DFT results

LaAgPb (P6$_3$mc) | DFT-HSE06 | computed band gap 0.0 eV
Ba$_2$CoGe (R3m) | vdW-DF2 | computed band gap 0.0 eV
Si2SnGe (P-4m2), 1 + 1 superlattice | vdW-DF-C09 (remark: doubtful: the gap is so narrow that the bands may be crossed or inverted) | computed band gap 0.1 eV
FeCoNi$_2$ (P4/mmm) | TPSS | computed band gap 0.0 eV
Ir4CoPtNi2 (P-4m2), 1 + 1 superlattice | HSE12s+SOC | computed band gap 0.0 eV
TaTiCo$_2$Pt$_2$Al$_2$ (Pmm2), superlattice, 1/1 stacking | DFT-r2SCAN | computed band gap 0.0 eV
In$_2$SeSH$_2$ (Pm), superlattice, 2/2 stacking | MS0 | computed band gap 2.0 eV
MoWAg₂CuAl₃ (#99), periodic 1/1 multilayer | OFR2 | computed band gap 0.0 eV
chalcopyrite silver aluminum disulfide (I-42d) | EV93 | computed band gap 2.6 eV; vs observed: band gap 3.13 eV (chalcopyrite)
Mg$_2$SiAl$_2$ (P2/m) | DFT-r2SCAN | computed band gap 0.0 eV
4H-stannic sulfide | HSE06+D3 | computed band gap 2.3 eV; vs observed: band gap 2.22 eV (4-layer polytype, optical absorption)
Cd4CoCu3 (P4/mmm) | HSEsol | computed band gap 0.0 eV
ScCo$_2$AlGa (Cmmm), superlattice, 1/1 stacking | WC | computed band gap 0.0 eV
Yb$_2$PdPtSb$_2$ (P-4m2), superlattice, 1/1 stacking | DFT-HSE06 | computed band gap 0.0 eV
IrSiP (Pmn21) | DFT-PBEsol | computed band gap 0.0 eV
ZrSnS$_2$Te$_2$ (Cc) | DFT-PBEsol | computed band gap 0.0 eV